Simulation summary

ordered ZnS0.25Se0.25Te0.5 [Cm, No. 8] | DFT-PBEsol | mean atomic volume: 24.3 Å^3/atom
chalcopyrite silver gallium telluride | DFT (LDA) | mean atomic volume: 29.2 Å^3/atom [experiment: volume = 29.51 Å³/atom (diffraction)]
B2LuRh3 [P6/mmm, No. 191] | DFT-r2SCAN | mean atomic volume: 12.9 Å^3/atom
CdMg4O6Zn [C2/m, No. 12] | SevenNet-0 (machine-learned potential) | mean atomic volume: 10.4 Å^3/atom
monoclinic zirconium oxide [P21/c, No. 14] | rigid-ion Morse (force field) | mean atomic volume: 11.8 Å^3/atom [experiment: volume = 11.88 Å³/atom (diffraction)]
BaCuP [P63/mmc, No. 194] | PET-OMat-S (machine-learned potential) | mean atomic volume: 23.7 Å^3/atom
GeSe2 (germanium diselenide) [P-3m1, No. 164] | optB86b-vdW | mean atomic volume: 23.0 Å^3/atom
tetragonal strontium dicarbide | PET-MAD-S 1.6 (machine-learned potential) | mean atomic volume: 19.1 Å^3/atom [experiment: volume = 19.09 Å³/atom (diffraction)]
CaMgS2 [R-3m, No. 166] | DFT-PBEsol | mean atomic volume: 19.8 Å^3/atom
cubic scandium mononitride | DFT-PBE | mean atomic volume: 11.5 Å^3/atom [experiment: volume = 11.39 Å³/atom (diffraction)]
ordered Hf0.5Ti0.5Se2 [C2/m, No. 12] | PBE+D3(BJ) | mean atomic volume: 22.4 Å^3/atom
Na9SbP2 [Immm] | DFT-PBEsol | mean atomic volume: 22.4 Å^3/atom